Computed values

Within GGA-PBEsol, Sc4PdCu2Ga (space group R-3m) (-0.5% biaxial strain in the (11-20) plane) is found to have a DOS within ~0.2 eV of EF of 0.744 states/eV per atom, a strain energy per atom of 0.546 meV atom⁻¹ and an average of the two in-plane principal stresses (tension taken as positive) of -0.911 GPa.
Within r²SCAN, LaAuGa₆ (space group #123) (+3% biaxial strain parallel to (001)) is found to have a DOS within ~0.2 eV of EF of 0.266 states/eV per atom, a strain energy per atom of 14.25 meV atom⁻¹ and an average of the two in-plane principal stresses (tension taken as positive) of 3.722 GPa.
Within GLLB-SC, Cd₆S₂Se₃Te (space group #6) (+1.6% strain along [001], no Poisson relaxation) is found to have a harmonic average of the effective mass of holes over crystal directions of 0.309 m0.
Within r²SCAN, La₂Ni₃ (space group #164) is found to have a heat of formation of -0.22 eV per atom.
Within GGA-PBEsol, monoclinic InNbO₄ (+0.5% uniaxial strain parallel to [010]) (remark: doubtful) is found to have a harmonic average of the effective mass of holes over crystal directions of 1.961 m0.
Within r2SCAN-L, Cd₄SSeTe₂ (space group #65) is found to have a DOS within ~0.2 eV of EF of 0.301 states/eV per atom.
Tl₄SnSe₈ (space group #160) (-2.25% uniaxial strain parallel to [0001]) was studied in SCAN+rVV10, where its calculated band gap equals 0.00 eV.
Within GGA-PBEsol, IrCo₆Pt₅ (space group #65) is found to have a V/N of 12.9 A^3/atom.
TiFe₂Ga₅ (space group #139) was studied in GGA-PBEsol, where its V/N equals 13.6 A^3/atom.
V₂Rh₃Pt (space group #65) ([010], [001] shear strain component = +1.5%) was studied in GGA-PBEsol, where its DOS within ~0.2 eV of EF equals 0.973 states/eV per atom, its strain energy per atom equals 1.396 meV atom⁻¹ and its shear stress τ equals 2.219 GPa.
Within GGA-PBEsol, TiCu₅ (space group #216) (+1.5% strain along [110], no Poisson relaxation) is found to have a calculated band gap of 0.00 eV.
Within SevenNet-l3i5 (machine-learned potential), Au₂RuBr₆ (space group #148) (remark: doubtful: it includes the strain energy of another functional's geometry) is found to have a heat of formation of -0.18 eV per atom.
Within LDA, Pt₃AgZn₂ (space group #123) is found to have a heat of formation of -0.39 eV per atom.
Rb₄ZrTiAs₄ (space group #23) (in the unit cell of Rb₄ZrTiSb₄) was studied in HSE, where its bulk elastic modulus equals 4 GPa.
Within GGA-PBEsol, MoRu2Ni (space group P4/mmm) is found to have a V/N of 13.0 A^3/atom.
Ti3Mo (space group I4/mmm) was studied in rVV10 (remark: doubtful: it includes the strain energy of another functional's geometry), where its total energy with respect to the Immm structure equals 97.35 meV atom⁻¹.
BaZn₂Bi₂ (space group #164) was studied in GGA-PBEsol, where its unit-cell parameter a equals 4.671 Å, its lattice constant c equals 7.973 Å, its density equals 7.562 g cm⁻³ and its average nearest-neighbor distance ⟨dNN⟩ equals 2.927 Å.
Within LDA, LiS (space group #139) is found to have a harmonic average of the effective mass of holes over crystal directions of 0.775 m0.
BaLa₅Te₈ (space group #82) was studied in LDA (remark: doubtful: it includes the strain energy of another functional's geometry), where its heat of formation equals -1.62 eV per atom.
NaScTe₂ (space group #194) was studied in r²SCAN, where its electron band mass equals 0.63 m0.
Within mBJ, LiAgTlAlS₄ (space group #82) is found to have a calculated band gap of 1.76 eV.
Ti₆CrNi₅ (space group #65) was studied in HSE, where its DOS within ~0.4 eV of EF equals 0.614 states/eV per atom.
Within HSE, Ca2MgAu2 (space group Immm) is found to have a lowest zone-centre optic mode frequency (negative when imaginary) of 55.10 cm^-1.
Hf₂ZrNbS₈ (space group #156) (+0.8% uniaxial strain parallel to [11̄00]) was studied in HSE06+D3(BJ) (remark: doubtful: the run may have ended in a false, metastable or unconverged electronic or spin state), where its DOS within ~0.4 eV of EF equals 0.146 states/eV per atom.
As₂SSe₂ (space group #12) (2 GPa) was studied in r2SCAN+D3(BJ), where its distance from S to its farthest first-shell neighbor equals 2.517 Å and its dilatation ΔV/V equals -6.957 %.
Within HSE06+BSE, 2H-ScCuO₂ (space group #194) ([11̄00], [112̄0] shear strain component = +2.4%) is found to have a real part of the complex refractive index at 589 nm with excitonic effects of 2.502.
Within r²SCAN, AuAlO2 (space group I-42d) (on the lattice of AgAlO2) is found to have an average nearest-neighbor distance ⟨dNN⟩ of 1.917 Å and an average distance from the Au site to its 4 nearest neighbors of 2.417 Å.
Within AM05, kesterite-type Cu₂ZnSiS₄ is found to have a V/N of 17.7 A^3/atom. Measurements on Cu2ZnSiS4 (Pmn21) find a volume of 18.26 Å³/atom (296 K, diffraction).
Within rev-vdW-DF2, β-KrF2 (space group P42/mnm) (at 1 GPa) is found to have a harmonic average of the effective mass of holes over crystal directions of 1.961 m0.
Ru₅Ir₂Si₂Ge₂ (space group #156) was studied in mBEEF, where its DOS within ~0.4 eV of EF equals 0.718 states/eV per atom, its spin polarisation of the electronic states near the Fermi level equals -12.58 % and its largest atomic spin magnetic moment equals 1.030 Bohr magnetons.
C₂N₂S₂Se (space group #62) (+3.6% biaxial strain parallel to (001)) was studied in HSE06+D3(BJ), where its calculated band gap equals 3.22 eV.
Within HSE06+D3, W₂TiS₅Te (space group #8) (+1% biaxial strain parallel to (001)) is found to have a V/N of 20.1 A^3/atom.